Within r2SCAN meta-GGA, Cu₄InLa (F4̄3m, #216) is found to have a V/N of 16.6 Å³ per atom.

Within MS2, MgAl₂S₄ (magnesium thioaluminate) (P4̄2m, #111) is found to have a V/N of 21.7 Å³ per atom. In experiments on MgAl2S4 (Pnma), the volume is 19.10 Å³/atom (diffraction).

Within r²SCAN+SOC, C₄Ta₅Ti₃ (Cm, #8) is found to have a V/N of 13.5 Å³ per atom.

F₆NiSn (R3̄, #148) was studied in HSEsol, where its V/N equals 13.2 Å³ per atom. In the lab, it shows a volume of 13.18 Å³/atom (diffraction).

NbSe₄Zr (P2/m, #10) was studied in r²SCAN+rVV10, where its V/N equals 23.6 Å³ per atom.

Within r2SCAN meta-GGA, CuRu (P4mm, #99) is found to have a V/N of 12.7 Å³ per atom.

Ga₃InSeTe₃ (P3m1, #156) (-1.5% equibiaxial strain in (0001)) was studied in r²SCAN+D3(BJ), where its V/N equals 29.6 Å³ per atom.

Within SevenNet-0 (machine-learned potential), Cs₄PbSb₄Sn₃ (P3m1, #156) (-0.8% equibiaxial strain in (101̄0)) is found to have a V/N of 43.0 Å³ per atom.

Within GFN1-xTB (tight binding), Al₃As₂GaPSb (Pm, #6) is found to have a V/N of 22.9 Å³ per atom.

Hg₂Mg₂NiRh (C2, #5) was studied in HISS, where its V/N equals 19.3 Å³ per atom.

ZrAgGa2 (P4/mmm) was studied in r²SCAN+SOC, where its V/N equals 17.5 Å³ per atom.

CuMgZr₄ (P4/mmm, #123) was studied in r²SCAN+SOC, where its V/N equals 21.3 Å³ per atom.

tetragonal double perovskite CdO₆Sr₂W (under 6 GPa) was studied in PET-MAD-S 1.6 (machine-learned potential), where its V/N equals 13.1 Å³ per atom.

Within r2SCAN meta-GGA, Cu₄YZn₂ (I4/mmm, #139) (+0.75% equibiaxial strain in (001)) is found to have a V/N of 14.6 Å³ per atom.

Within mBEEF, ZrNb2N3 (P4/nmm) is found to have a V/N of 11.1 Å³ per atom.

GeVW (I4mm, #107) was studied in SCAN+rVV10, where its V/N equals 14.2 Å³ per atom.

InGa3NP2As (Pmm2) (-1.5% biaxial strain in the (001) plane) was studied in r2SCAN meta-GGA, where its V/N equals 19.2 Å³ per atom.

Within rVV10, SrSnP (P4/nmm) is found to have a V/N of 29.2 Å³ per atom.

LaFe2Si2 (I4/mmm) was studied in HSE06 hybrid DFT, where its V/N equals 16.1 Å³ per atom.

Within GGA-PBEsol, NaYO₂ (sodium yttrium oxide) (P6₃/mmc, #194) is found to have a V/N of 13.9 Å³ per atom. When NaYO2 (C2/c) is measured, the volume is 13.62 Å³/atom (diffraction).

ordered Ba₀.₂₅Sr₀.₇₅O (Pm3̄m, #221) was studied in optB88-vdW, where its V/N equals 18.5 Å³ per atom.

Within DFT-LDA, FeCr₂S₄ (iron chromium sulfide) (C2/m, #12) (under 6 GPa) is found to have a V/N of 12.2 Å³ per atom. Experiment gives FeCr2S4 (Fd-3m) at ambient pressure a volume of 17.85 Å³/atom (diffraction).

MgHfZrAg (P4mm) was studied in r2SCAN meta-GGA, where its V/N equals 21.0 Å³ per atom.

AgF₆Re (R3̄, #148) was studied in MACE-MPA-0 (machine-learned potential), where its V/N equals 17.4 Å³ per atom.